HfWC (space group Pnma); r2SCAN meta-GGA; density of states within about 0.4 eV of the Fermi energy 0.386 states/eV per atom
LaSe (space group Fm-3m), fixed LaS cell; PET-MAD-S 1.6 (machine-learned potential) (remark: without LO-TO splitting); top zone-centre optical mode 195 cm-1
Ga3Al2N5 (space group R3m), +1.5% biaxial strain in the (0001) plane; r2SCAN meta-GGA; strain perpendicular to the (0001) plane -0.591 %
PtZnSb2 (space group P-3m1); SevenNet-0 (machine-learned potential); elastic tensor component C44 10.45 GPa; isotropic Poisson ratio (VRH) 0.414; longitudinal sound velocity vl (polycrystalline) 2.975 km/s; transverse acoustic velocity vT in polycrystalline form 1.140 km/s; Debye temperature from elastic constants 136.8 K
Li4NH (space group I41/a); DFT (PBEsol); minimum optical phonon frequency ω_min at the Γ point (imaginary modes negative) 174.2 cm-1; mean electronic dielectric constant ε∞ 5.323; directionally averaged long-wavelength refractive index 2.307; birefringence Δn (ne − no) -0.142
Al2Ga2PAs3 (space group Cm), [100] axis strained uniaxially by -2%; r2SCAN meta-GGA; CBM effective mass 0.12 m0
WFe7 (space group Im-3m); DFT-LDA; magnetic moment per atom 1.67 Bohr magnetons per atom
CuO (space group P42/mmc); PET-OMAD-S (machine-learned potential); V/N 10.7 A^3/atom [experiment: CuO (C2/c): volume = 10.11 Å³/atom (diffraction)]
hexagonal CdTe; DFT-LDA; elastic tensor component C13 31.47 GPa; elastic tensor component C33 80.12 GPa; elastic tensor component C44 12.82 GPa; isotropic Poisson ratio (VRH) 0.351; longitudinal sound velocity vl (polycrystalline) 3.314 km/s; transverse acoustic velocity vT in polycrystalline form 1.586 km/s [experiment: CdTe (zincblende, F-43m): Poisson's ratio = 0.41, longitudinal speed of sound = 3.4 km/s (300 K), transverse speed of sound = 1.7 km/s (300 K)]
GeO2 (space group C2/c); MACE-MPA-0 (machine-learned potential); V/N 17.0 A^3/atom [experiment: GeO2 (P42/mnm): volume = 9.22 Å³/atom (diffraction)]
Hf2SiN4 (space group Fd-3m), +2% biaxial strain in the (111) plane; DFT (PBEsol); V/N 11.7 A^3/atom
Ti4GeSi7 (space group C2); DFT (PBEsol); distance from silicon to the closest atom in its first coordination shell 2.495 Å; longest center-to-vertex distance in the Si coordination polyhedron 3.218 Å